With r²SCAN+D3(BJ)+SOC, we obtain for Ag2AlGaS2Te2 [P1] a volume of 25.2 Å³/atom.
Calculations on AuIn [P21/m] with DFT-PBEsol yield a volume of 20.5 Å³/atom.
Calculations on Ag4CaSr5Zn2 [C2/m] with hybrid DFT (HSE06) yield a volume of 30.2 Å³/atom.
With HSE12s, we obtain for Co4MgY [F-43m] (remark: doubtful) a volume of 17.3 Å³/atom.
With vdW-DF2, we obtain for Cd2MgSSe2 [Cmc2_1] a volume of 29.4 Å³/atom.
Calculations on LiNa2O4P [I-42m] with MACE-MPA-0 (machine-learned potential) yield a volume of 12.8 Å³/atom.
With DFT (r2SCAN), we obtain for ScMo5 [C2/m] (+1.5% biaxial strain in the (001) plane) a volume of 16.5 Å³/atom.
With DFT (r2SCAN), we obtain for BaCu2In [R3m] a volume of 25.2 Å³/atom.
With hybrid DFT (HSE06), we obtain for HfPd5 [Cmmm] a volume of 15.6 Å³/atom.
With PET-MAD-S 1.6 (machine-learned potential), we obtain for In4Al2N5Sb [P3m1] a volume of 16.2 Å³/atom.
Calculations on Hg2Mg4STe5 [P1] with hybrid DFT (HSE06) yield a volume of 32.3 Å³/atom.
With OFR2, we obtain for B2CuFe [Imm2] a volume of 9.1 Å³/atom.
With DFT (r2SCAN), we obtain for FH3Tl4 [I4/mmm] a volume of 20.0 Å³/atom.
In experiments on unstrained InP (F-43m), the volume is 25.03 Å³/atom (diffraction). With PBEsol+D3, we obtain for wurtzite InP (+0.5% uniaxial strain along [1-100]) a volume of 25.5 Å³/atom.
With hybrid DFT (HSE06), we obtain for Au4Ba2CdMgZn4 [C2/m] a volume of 23.1 Å³/atom.
Experiment gives OZn (P63mc) a volume of 11.90 Å³/atom (293 K, diffraction). Calculations on OZn with SevenNet-l3i5 (machine-learned potential) yield a volume of 12.4 Å³/atom.
With DFT-PBEsol, we obtain for Bi2CaO6Sr [R3] a volume of 15.1 Å³/atom.
Calculations on PtSe6SnTi [P3m1] (+2.4% biaxial strain in the (0001) plane) with rev-vdW-DF2 yield a volume of 24.1 Å³/atom.
Calculations on GeSi4Sn3 [P2] (+2.4% uniaxial strain along [001]) with hybrid DFT (HSE06) yield a volume of 25.7 Å³/atom.
With DFT (r2SCAN), we obtain for Ru3Zn [P-6m2] a volume of 13.6 Å³/atom.
Calculations on GaAlB2N4 [Amm2] (-1.6% biaxial strain in the (001) plane) with OFR2 yield a volume of 8.1 Å³/atom.
Calculations on BaGaGeSr [Amm2] with DFT (r2SCAN) yield a volume of 32.5 Å³/atom.
Calculations on ScAl3N4 [R3m] (+1.5% biaxial strain in the (0001) plane) with DFT (r2SCAN) yield a volume of 11.7 Å³/atom.
Calculations on SeTeY2 [P4mm] with DFT-PBEsol yield a volume of 25.7 Å³/atom.
With DFT (r2SCAN), we obtain for Cs5FH4 [R-3m] a volume of 31.1 Å³/atom.
Calculations on O6PtSrTe [P312] with MACE-MPA-0 (machine-learned potential) yield a volume of 14.8 Å³/atom.
Calculations on Li2Na2P2Sr [R-3m] with DFT-PBEsol yield a volume of 20.5 Å³/atom.
With r²SCAN+SOC, we obtain for Ca8GeP2Sn [I4/mmm] (at 2 GPa) a volume of 28.3 Å³/atom.
Calculations on PPdSr [I4_1md] (-1% uniaxial strain along [100]) with hybrid DFT (HSE06) yield a volume of 21.5 Å³/atom.
Measurements on GeTe (Fm-3m) find a volume of 26.81 Å³/atom (diffraction). With DFT (LDA), we obtain for cubic GeTe [Fm-3m] a volume of 25.0 Å³/atom.
Calculations on SrCaRh2Sn2 [Imma] with DFT (r2SCAN) yield a volume of 24.6 Å³/atom.
Calculations on Mn8N [Fm-3m] with MACE-MPA-0 (machine-learned potential) yield a volume of 10.8 Å³/atom.